Ba2BiInS5 (Cmc21), on the r2SCAN+rVV10 structure by DD-r²SCANH with spin-orbit coupling => calculated least direct gap 2.87 eV
AlB2-type ScB2 by r2SCAN => lattice constant a 3.145 Å, lattice constant c 3.528 Å [experiment: a = 3.148 Å (AlB2 type, X-ray powder diffraction)]
δ3-MoN by PBE+U => bulk modulus 211 GPa [experiment: bulk modulus 360 GPa (polycrystal, ultrasonic velocities)]
hexagonal La2O2S (P-3m1) by vdW-DF3-opt2 => energy of formation -3.34 eV per atom [experiment: formation enthalpy -1724 kJ/mol, or -3.573 eV/atom (powder, average of compiled experimental values)]
Zr3Al (Pm-3m) by BEEF-vdW => isotropic shear modulus 56.5 GPa, isotropic Young's modulus 143 GPa, isotropic Poisson's ratio 0.265, elastic constant C11 149 GPa, elastic constant C12 77.1 GPa, elastic constant C13 77.1 GPa [experiment: Young's modulus 135 GPa (L1_2)]
rocksalt AgF (Fm-3m) by r2SCAN => volume 14.9 Å³ per atom [experiment: volume 14.89 Å³/atom (diffraction)]
SrB4O7 (Pmn21) by RPBE => calculated band gap 7.13 eV [experiment: optical gap 10.33 eV (orthorhombic Pmn21, optical absorption edge)]
CeRu2Si2 (I4/mmm) by SCAN => volume 16.8 Å³ per atom [experiment: volume 17.15 Å³/atom (diffraction)]
C40 VSi2 (P6422) by HSE06 => net moment 0.14 μB per atom
NaH3Se2O6 (P21/c) by vdW-DF-cx => energy of formation -1.06 eV per atom [experiment: formation enthalpy -1316.6 kJ/mol (single crystal, 298.15 K, solution/reaction calorimetry)]
scacchite (MnCl2) (R-3m) by BLYP (remark: it relaxed far from the starting structure) => lattice constant a 3.786 Å, lattice constant c 31.288 Å [experiment: a = 3.711, c = 17.59 Å (scacchite, rhombohedral)]
YbVO4 (I41/amd) by rVV10 => lattice constant a 7.122 Å, lattice constant c 6.318 Å [experiment: a = 7.034, c = 6.243 Å (tetragonal)]